Computed values

DFT (r2SCAN) run on Zr2AlC MAX phase in P63/mmc, N substituting for C, 1 in 8 finished: a-axis lattice constant = 3.312 Å, c-axis length = 14.53 Å, average nearest-neighbor distance at the 6-coordinate dopant site = 2.281 Å, ΔV/V (per-atom volumes) = -0.768 %
DFT (PBE) run on rhombohedral ordered Ga₀.₅Al₁.₅O₃ in R3̄, no. 148 finished: a-axis lattice constant = 4.872 Å, c-axis length = 26.52 Å, mass density = 4.508 g/cm3, mean nearest-neighbour (NN) spacing = 1.883 Å, average distance between Ga and its 6 nearest neighbours = 2.013 Å
DFT (r2SCAN) run on Rh2O3(II)-type diindium trioxide, Cl substitutional on O (site 1 of 2), 1 of 24 replaced finished: a-axis lattice constant = 8.142 Å, b lattice parameter = 5.565 Å, c-axis length = 5.649 Å, average nearest-neighbor distance at the 4-coordinate dopant site = 2.523 Å, ΔV/V (per-atom volumes) = 3.687 %
DFT (PBEsol) run on CoNiCu2 in I-4m2 finished: a-axis lattice constant = 3.529 Å, c-axis length = 6.968 Å, mass density = 9.366 g/cm3, mean nearest-neighbour (NN) spacing = 2.479 Å, separation of the closest pair of atoms = 2.479 Å
DFT (r2SCAN) run on ZnSnAsP in Cc finished: a-axis lattice constant = 8.141 Å, b lattice parameter = 8.143 Å, c-axis length = 7.059 Å
DFT (PBEsol) run on tetragonal ordered Zr₀.₅Ti₀.₅N in P4/mmm, no. 123 finished: a-axis lattice constant = 3.118 Å, c-axis length = 4.398 Å, mass density = 6.491 g/cm3, mean nearest-neighbour (NN) spacing = 2.199 Å, separation of the closest pair of atoms = 2.199 Å
DFT (PBE) run on tetragonal HfZrSi₂O₈ in I4̄m2, no. 119 finished: a-axis lattice constant = 6.666 Å, c-axis length = 6.030 Å
DFT (PBE) run on CaGaGeH in P3m1 finished: a-axis lattice constant = 4.166 Å, c-axis length = 4.811 Å; vs lab value: a = 4.151, c = 4.8 Å (diffraction)
DFT (r2SCAN) run on tetragonal Ca₄P₂O in I4/mmm, no. 139 finished: a-axis lattice constant = 4.486 Å, c-axis length = 15.04 Å, mass density = 2.615 g/cm3, mean nearest-neighbour (NN) spacing = 2.525 Å, separation of the closest pair of atoms = 2.243 Å; vs lab value: a = 4.497 Å
DFT (PBE) run on wurtzite AlSb in P63mc, Ge substituting for Al, 12.5% Ge finished: a-axis lattice constant = 4.416 Å, c-axis length = 7.224 Å, average nearest-neighbor distance at the 4-coordinate dopant site = 2.766 Å, ΔV/V (per-atom volumes) = 0.804 %
DFT (PBE) run on gallium monoarsenide (GaAs), Ge substitutional on Ga, 1 of 16 replaced finished: a-axis lattice constant = 5.789 Å, average nearest-neighbor distance at the 4-coordinate dopant site = 2.537 Å, ΔV/V (per-atom volumes) = 1.127 %
DFT (PBE) run on trigonal Cd₂HgS₂Se in P3m1, no. 156, Cl substitutional on S (next to 3 Cd and 1 Hg), 1 of 12 replaced finished: a-axis lattice constant = 4.309 Å, c-axis length = 21.07 Å, average nearest-neighbor distance at the 4-coordinate dopant site = 2.947 Å, ΔV/V (per-atom volumes) = 2.177 %